DFT (PBEsol) gives a substitutional N impurity at the O site (site 3 of 3) in silica (SiO2) (Ima2) (x_N = 12.5%) a lattice constant a of 10.07 Å, a lattice constant b of 8.541 Å, a lattice constant c of 5.115 Å, a mean distance from the doped site to its 2 nearest neighbours of 1.701 Å and a change in volume per atom of 1.579 %. DFT (PBE) predicts that HfZrMo4 (F-43m) has a lattice constant a of 7.591 Å. DFT (PBE) predicts that Sc4GaN5 (R-3m) has a lattice constant a of 3.175 Å, a lattice constant c of 38.29 Å, a density of 4.763 g/cm³, a mean distance to the nearest neighbour of 2.227 Å and a mean distance from Ga to its 6 nearest neighbours of 2.190 Å. In experiments on HfTiO4 (Pbcn), the density is 7.21 g/cm³. DFT (PBE) gives hafnium titanate (HfTiO4) (Pc) a lattice constant a of 4.976 Å, a lattice constant b of 4.985 Å, a lattice constant c of 5.367 Å, a density of 7.292 g/cm³, a mean distance to the nearest neighbour of 1.924 Å and a β of the conventional cell of 96.62 °. DFT (PBEsol) predicts that LaIn6 (P4/nbm) has a lattice constant a of 6.580 Å, a lattice constant c of 8.544 Å, a density of 7.433 g/cm³, a mean distance to the nearest neighbour of 2.925 Å and a mean distance from In to its 5 nearest neighbours of 3.018 Å. r2SCAN meta-GGA gives Ga5PAs4 (Cm) a lattice constant a of 6.887 Å, a lattice constant b of 3.976 Å and a lattice constant c of 16.39 Å. DFT (PBEsol) predicts that a substitutional Y impurity at the Sr site in SrC2N2S2 (C2/c) (1 in every 4 substituted) has a lattice constant a of 9.807 Å, a lattice constant b of 6.402 Å, a lattice constant c of 7.891 Å, a mean distance from the doped site to its 4 nearest neighbours of 2.380 Å and a change in volume per atom of -4.371 %. In experiments on MgRuSn4 (I4/mcm), a = 6.747, c = 11.181 Å (diffraction). DFT (PBE) gives MgRuSn4 (I4/mcm) a lattice constant a of 6.851 Å and a lattice constant c of 11.39 Å. DFT (PBEsol) predicts that a substitutional In impurity at the Si site (site 2 of 2) in SnSi2Ge3 (P3m1) (1 in every 8 substituted) has a lattice constant a of 4.075 Å, a lattice constant c of 10.06 Å, a mean distance from the doped site to its 4 nearest neighbours of 2.571 Å and a change in volume per atom of 1.964 %. DFT (PBEsol) predicts that RuRhCoAl3 (Amm2) has a lattice constant a of 2.950 Å, a lattice constant b of 4.130 Å, a lattice constant c of 12.37 Å, a density of 7.575 g/cm³, a mean distance to the nearest neighbour of 2.504 Å and a shortest distance between two atoms of 2.492 Å. DFT (PBEsol) gives a substitutional O impurity at the N site in molybdenum mononitride (MoN) (P63/mmc) (1 in every 16 substituted) a lattice constant a of 2.833 Å, a lattice constant c of 11.33 Å, a mean distance from the doped site to its 6 nearest neighbours of 2.212 Å and a change in volume per atom of 0.329 %. DFT (PBEsol) predicts that a substitutional Pt impurity at the Ni site in NiSc (P4/mmm) (+3% equibiaxial strain parallel to (001), Pt doping level 25%) has a lattice constant a of 3.218 Å. DFT (PBEsol) gives tungsten trioxide (WO3) (Cmmm) (with +0.75% equibiaxial strain applied parallel to (110)) a lattice constant a of 5.362 Å, a lattice constant b of 5.416 Å and a lattice constant c of 3.830 Å. DFT (PBE) predicts that a free-standing 2D crystal of Hf2Te3S3 has a lattice constant a of 3.763 Å, a lattice constant b of 5.444 Å and a height between the outermost atoms of 6.828 Å. DFT (PBE) predicts that a substitutional F impurity at the O site (site 5 of 5) in GeSiO4 (C2) (1 in every 24 substituted) has a lattice constant a of 9.088 Å, a lattice constant b of 5.173 Å, a lattice constant c of 8.574 Å, a mean distance from the doped site to its 2 nearest neighbours of 1.787 Å and a change in volume per atom of 3.083 %. DFT (PBE) predicts that BaHfCCl (R3m) has a lattice constant a of 3.575 Å, a lattice constant c of 22.70 Å, a density of 7.202 g/cm³, a mean distance to the nearest neighbour of 2.551 Å and a shortest distance between two atoms of 2.227 Å. DFT (PBEsol) predicts that B substituting for Si (site 3 of 3) in SnSi3Ge4 (C2) (1 in 12) has a lattice constant a of 7.952 Å, a lattice constant b of 22.50 Å, a lattice constant c of 5.603 Å, a mean distance from the doped site to its 4 nearest neighbours of 2.120 Å and a change in volume per atom of -2.708 %. r2SCAN+D3(BJ) gives Cd substituting for Sb in BiSbSTe2 (R3m) (1 in 7) a lattice constant a of 4.188 Å, a lattice constant c of 30.05 Å, a mean distance from the doped site to its 6 nearest neighbours of 2.908 Å and a change in volume per atom of -1.057 %. DFT (PBE) predicts that GeSc2Te4 (I-4m2) has a lattice constant a of 5.902 Å, a lattice constant c of 11.72 Å, a density of 5.474 g/cm³, a mean distance to the nearest neighbour of 2.910 Å and a shortest distance between two atoms of 2.881 Å. DFT (PBEsol) predicts that a substitutional Zn impurity at the Al site in Sc3Al2N5 (R-3m) (1 in every 8 substituted) has a lattice constant a of 3.076 Å, a lattice constant c of 37.09 Å, a mean distance from the doped site to its 6 nearest neighbours of 2.183 Å and a change in volume per atom of 0.825 %. DFT (PBE) gives a (110) surface slab of Ge2N2O (thickness ≈ 9 Å) a lattice constant a of 4.928 Å, a lattice constant b of 9.853 Å, a mean distance to the nearest neighbour of 1.797 Å and a height between the outermost atoms of 7.168 Å. When CsBr (Pm-3m) is measured, a = 4.287 Å (single crystal). DFT (PBEsol) predicts that CsCl-type cesium bromide has a lattice constant a of 4.246 Å. DFT (PBEsol) gives a substitutional Si impurity at the Sb site in Al2AsSb (R3m) (x_Si = 6.25%) a lattice constant a of 4.167 Å, a lattice constant c of 20.60 Å, a mean distance from the doped site to its 4 nearest neighbours of 2.423 Å and a change in volume per atom of -0.897 %. DFT (PBEsol) gives a substitutional Ag impurity at the Pd site in Pd2Al3 (C2/m) (-1.5% biaxial strain in the (11-20) plane, 1/12 doping) a lattice constant a of 7.166 Å, a lattice constant b of 4.264 Å, a lattice constant c of 5.086 Å, a mean distance from the doped site to its 11 nearest neighbours of 2.706 Å and a change in volume per atom of 0.447 %. DFT (PBE) gives a substitutional Al impurity at the Zn site in MgZn (P63/mmc) (x_Al = 5.56%) a lattice constant a of 5.337 Å, a lattice constant c of 8.911 Å, a mean distance from the doped site to its 6 nearest neighbours of 2.727 Å and a change in volume per atom of 0.605 %. r2SCAN meta-GGA gives IrRhCu6 (P-6m2) a lattice constant a of 5.183 Å and a lattice constant c of 4.194 Å. PBE+D3(BJ) predicts that Pt4SSe3Te4 (P3m1) has a lattice constant a of 3.898 Å and a lattice constant c of 19.47 Å. r2SCAN meta-GGA gives a substitutional Co impurity at the Ni site in NiFeSb (R3m) (1 in every 8 substituted) a lattice constant a of 4.082 Å, a lattice constant c of 10.26 Å, a mean distance from the doped site to its 8 nearest neighbours of 2.506 Å and a change in volume per atom of -0.071 %. DFT (PBEsol) predicts that a substitutional Fe impurity at the Zn site (site 2 of 5) in MgCd2Zn5O8 (P3m1) (1 in every 15 substituted) has a lattice constant a of 3.301 Å, a lattice constant c of 21.61 Å, a mean distance from the doped site to its 4 nearest neighbours of 1.913 Å and a change in volume per atom of -0.173 %. DFT (PBEsol) predicts that a substitutional Ga impurity at the Si site in ZrCuSiAs (P4/nmm) (x_Ga = 12.5%) has a lattice constant a of 3.649 Å, a lattice constant c of 9.483 Å, a mean distance from the doped site to its 8 nearest neighbours of 2.716 Å and a change in volume per atom of 0.225 %. DFT-LDA predicts that a substitutional Bi impurity at the Nb site (site 1 of 2) in ZrTaNb2N4 (P3m1) (-2.4% biaxial strain in the (0001) plane, 1/8 doping) has a lattice constant a of 2.909 Å, a mean distance from the doped site to its 6 nearest neighbours of 2.365 Å and a change in volume per atom of 1.636 %. DFT (PBEsol) predicts that a substitutional Cr impurity at the Ir site in rutile iridium oxide (1 in every 8 substituted) has a lattice constant a of 4.477 Å, a lattice constant c of 3.133 Å, a mean distance from the doped site to its 6 nearest neighbours of 1.927 Å and a change in volume per atom of -1.344 %.